GFN1-xTB (tight binding) run on corundum-type gallium(III) oxide finished: average volume per atom = 10.4 Å3/atom [measured: Ga2O3 (C2/m): volume 10.44 Å³/atom (273 K, diffraction)]